cubic Laves phase EuRh2, -3.6% equibiaxial strain in (001); BEEF-vdW; density of states within about 0.2 eV of the Fermi energy 2.631 states/eV per atom; degree of spin polarisation around E_F 75.12 %; largest on-site spin moment 6.504 μB; strain energy 26.97 meV per atom; mean in-plane stress σ_∥ (positive = tensile) -6.478 GPa
Ni3In2Bi in #191, +0.75% equibiaxial strain in (0001); MACE-MPA-0 (machine-learned potential); average volume per atom 18.3 Å³/atom
C8H12N4 in #2, at 0.5 GPa; r²SCAN+D3(BJ) (remark: without LO-TO splitting); highest Γ-point phonon frequency 3165 cm⁻¹
LaPtGa2 in #65, -4.5% equibiaxial strain in (010); rMS-RPBEl; average volume per atom 20.1 Å³/atom
GeSc2Te4 in #119; MACE-MPA-0 (machine-learned potential); average volume per atom 29.6 Å³/atom
BP in P63/mmc, +1.5% biaxial strain in the (0001) plane, other dimensions held; r²SCAN+rVV10; CBM effective mass 0.47 m0; vs experimental value: unstrained BP (zincblende, F-43m): electron mass 0.67 m_e (300 K)
NiPtTe10 in #12, (001)-plane biaxial strain: +2%, cell clamped out of plane; HSE06 hybrid DFT; computed band gap E_g 0.00 eV
Fe7Ni2 in #164; DFT-LDA; average volume per atom 10.7 Å³/atom
C10H12N2 in #2; PET-OMat-S+D3(BJ) (machine-learned potential) (remark: doubtful: it relaxed to a cell whose proportions differ from the given one's by over 8%); average volume per atom 8.9 Å³/atom; vs experimental value: volume 8.84 Å³/atom (100 K, diffraction)
PbClI in #12; vdW-DF2; CBM effective mass 0.46 m0
NaZnSeH in #166; PET-OMAD-S (machine-learned potential); modulus of rigidity (Hill average) 19.13 GPa; isotropic Young's modulus in the Voigt–Reuss–Hill (VRH) scheme 48.27 GPa; elastic constant C11 76.13 GPa; elastic constant C12 27.41 GPa; elastic constant C13 19.71 GPa; elastic constant C33 38.27 GPa
Cs4K2SbP in P-6m2, +1% uniaxial strain along [0001]; GGA-PBEsol (remark: doubtful: the gap is so narrow that the bands may be inverted); harmonic mean of the directional hole effective masses 1.359 m0
CoNi2 in #12; r2SCAN meta-GGA (remark: doubtful: it includes the strain energy of another functional's geometry); formation energy from the elements -0.01 eV atom⁻¹
La2STeH2 in #164; PBEsol+D3(BJ) (remark: doubtful); harmonic mean of the directional hole effective masses 0.610 m0
Ba2MgUO6 in Fm-3m, +3% biaxial strain in the (111) plane; r2SCAN meta-GGA; static k value 23.4
KZnP in #187; r2SCAN meta-GGA; computed smallest direct gap 1.321 eV